First-principles data

compound	symmetry	case	method	result	measured
Be2ZnSe2Te	I-4m2	-	DFT-r2SCAN	electron effective mass 0.39 m_e	-
BeHg3S4	I-42m	+1% biaxial strain in the (001) plane, other dimensions held	HISS	theoretical band gap 1.82 eV	-
Tl2SiCl6	Fm-3m	-	N12	formation energy -1.06 eV/atom	-
Mg6ZrSn	Amm2	-	PET-OMat-S (machine-learned potential)	volume 22.4 Å³/atom	-
SrMg4Sc	F-43m	+0.8% uniaxial strain along [110]	r2SCAN+D3(BJ)	volume 26.5 Å³/atom	-
Ir3Ga2Al	P4/mmm	+0.75% biaxial strain in the (001) plane	SevenNet-0 (machine-learned potential)	lowest optical phonon at the zone centre (negative if imaginary) 40.53 cm⁻¹	-
Y2TiIn2	Immm	-	DFT-PBEsol	bulk modulus 70 GPa	-
gamma-caesium lead iodide	Pnma	-	DFT-PBEsol	volume 43.7 Å³/atom	volume 47.46 Å³/atom (295 K, diffraction)